Computed values

Within GGA-PBEsol, TaPdS$_2$ (tantalum palladium sulfide) (R-3m, #166) is found to have a mean atomic volume of 17 Å³/atom.
Within PET-OMat-S (machine-learned potential), SiSe2 (I-42d) (remark: doubtful: it includes the strain energy of another functional's geometry) is found to have an E$_f$ of -0.4 eV/atom. In the lab, SiSe2 (Ibam) shows a formation enthalpy of -180 kJ/mol (298 K, thermochemical tables).
Ba$_6$S$_5$ (barium sulfide) (C2/m, #12) was studied in PET-MAD-S 1.6+D3(BJ) (machine-learned potential) (remark: without LO-TO splitting), where its ω$_{max}$(Γ) equals 208 cm⁻¹.
GaAl$_3$BP$_5$ (R3m, #160) was studied in DFT-LDA, where its average electron effective mass equals 0.23 m₀.